DFT results

Q: What does r2SCAN give for Ga1 Lu5 S9 in No. 2?
A: The volume per atom is 23.9 Å3/atom.
When Ga1 Lu5 S9 (P-1) is measured, the volume is 23.80 Å³/atom (293 K, diffraction).

Task: estimate the r2SCAN result for As1 Ca1 H1 O4 in No. 13.
Answer: volume per atom 11.8 Å3/atom

Task: estimate the r2SCAN result for As2 Ir1 Rh1 Ti2 in No. 6.
Answer: volume per atom 16.9 Å3/atom

Task: estimate the r2SCAN result for As1 Cu2 Pd2 in No. 15.
Answer: volume per atom 13.9 Å3/atom

Q: What does r2SCAN+rVV10 give for Bi1 In3 Sn1 in No. 11?
A: The volume per atom is 27.6 Å3/atom.

Q: What does r2SCAN give for Cr3 V5 in No. 123?
A: The volume per atom is 12.6 Å3/atom.

Q: What does r2SCAN give for Li4 Se4 Th1 in No. 12?
A: The volume per atom is 24.8 Å3/atom.

Q: What does r2SCAN give for Au3 B1 Zr5 in No. 193?
A: The volume per atom is 18.9 Å3/atom.

Q: What does r2SCAN give for N2 Sc4 Se3 in No. 12?
A: The volume per atom is 19.1 Å3/atom.

Q: What does r2SCAN give for Bi3 In1 Rh4 Sr2 in No. 115?
A: The volume per atom is 23.5 Å3/atom.

Task: estimate the r2SCAN result for Co8 N1 in No. 225.
Answer: volume per atom 10.2 Å3/atom

Task: estimate the r2SCAN+rVV10 result for C<sub>15</sub>H<sub>13</sub>BrCl<sub>2</sub>N<sub>2</sub>O<sub>3</sub> in No. 2.
Answer: volume per atom 10.4 Å3/atom